Ba₄Cu₃Ge₂₀ (barium copper germanide) [Pm-3n, No. 223]
functional: SCAN
formation enthalpy: -0.34 eV per atom

MoBr₃ (molybdenum tribromide) [Pmmn, No. 59]
functional: PBE0
formation enthalpy: -0.85 eV per atom
lab value: MoBr3 (phase not stated): formation enthalpy -284 kJ/mol (298 K)

L12 TmPt₃
functional: vdW-DF-cx
formation enthalpy: -1.10 eV per atom
lab value: formation enthalpy -364 kJ/mol (give or take 0.022, by direct synthesis calorimetry)

cuprostibite (dicopper antimonide)
functional: optB88-vdW
formation enthalpy: 0.05 eV per atom
lab value: formation enthalpy -12 kJ/mol, or -0.04 eV/atom (thermochemical compilation)

orthorhombic tantalum(V) nitride
functional: r²SCAN
formation enthalpy: -1.27 eV per atom
lab value: formation enthalpy -849.8 kJ/mol (powder, high-temperature oxide melt drop solution calorimetry)

Ga4SnS7 [Pc]
functional: HSE
formation enthalpy: -0.74 eV per atom

niobium tin carbide MAX phase
functional: r2SCANh
formation enthalpy: -0.52 eV per atom

B2 ZrIr
functional: rev-vdW-DF2
formation enthalpy: -0.81 eV per atom